When Br5 Cs2 Pd1 in I4/mmm is calculated with HSE06 with spin-orbit coupling, the calculated electronic band gap is 0.82 eV. When Co4 Ir1 Rh1 Ta2 in P4/mmm is calculated with r²SCAN, the calculated electronic band gap is 0.00 eV. When Al1 Cs1 I4 in I-4 is calculated with HSE, the calculated electronic band gap is 4.59 eV. When Co3 Mg1 Nb2 Sb3 in Cc is calculated with GGA-PBE, the calculated electronic band gap is 0.97 eV. When CsK2BO3 in Pmmn is calculated with r²SCAN, the calculated electronic band gap is 3.52 eV. We ran HSE on BaPtSi in P213 and found that its calculated electronic band gap is 0.00 eV. We ran HSE on Cu1 K1 Mn1 S2 in Cccm and found that its calculated electronic band gap is 2.94 eV. We ran HSE on Au3 S2 Tl1 in R-3m and found that its calculated electronic band gap is 1.05 eV. When N2 Na1 Ta1 in R-3m is calculated with r2SCANh, the calculated electronic band gap is 2.25 eV. When Ge1 Na2 P2 Se6 in C2/m is calculated with DD-RSH-CAM with spin-orbit coupling, the calculated electronic band gap is 1.86 eV. We ran r²SCAN on monoclinic double perovskite Sr2YbNbO6 and found that its calculated electronic band gap is 1.04 eV. When Lu1 Na1 O8 W2 in I-4 is calculated with DD-r2SCANH with spin-orbit coupling, the calculated electronic band gap is 6.38 eV. We ran DD-r2SCANH with spin-orbit coupling on Ag1 Cl1 In2 S3 in R-3m and found that its calculated electronic band gap is 2.41 eV. When Br6 Li3 Y1 in C2/c is calculated with HSE, the calculated electronic band gap is 5.29 eV. We ran HSE06+D3 on NOI in Pnma and found that its calculated electronic band gap is 2.08 eV. We ran r2SCAN+U on alpha-Sr2CrO4 in I4/mmm and found that its calculated electronic band gap is 0.61 eV. When Sr2CrO4 (I4/mmm) is measured, the band gap is 0.3 eV (film, in-plane optical conductivity). We ran HSE06 with spin-orbit coupling on 2H-PbI2 in P-3m1 and found that its calculated electronic band gap is 2.04 eV. In the lab, it shows a band gap of 2.3 eV. When Cu3 O4 in C2/m is calculated with HSE, the calculated electronic band gap is 0.00 eV. When Hf1 Ni2 O4 in Fd-3m is calculated with r2SCAN+U, the calculated electronic band gap is 3.47 eV. When Mg2Ni3Ge in R-3m is calculated with r²SCAN, the calculated electronic band gap is 0.00 eV. We ran HSE on Al1 F4 Rb1 in P-62m and found that its calculated electronic band gap is 9.44 eV. We ran HSEsol on Mg3 Se2 Te1 in P3m1 and found that its calculated electronic band gap is 2.44 eV. When O1 Zn1 in Pm-3n is calculated with r2SCANh, the calculated electronic band gap is 2.25 eV. Measurements on O1 Zn1 (P63mc) find a band gap of 3.37 eV (300 K). When PBr4Cl3 in P21/m is calculated with HSE, the calculated electronic band gap is 2.94 eV.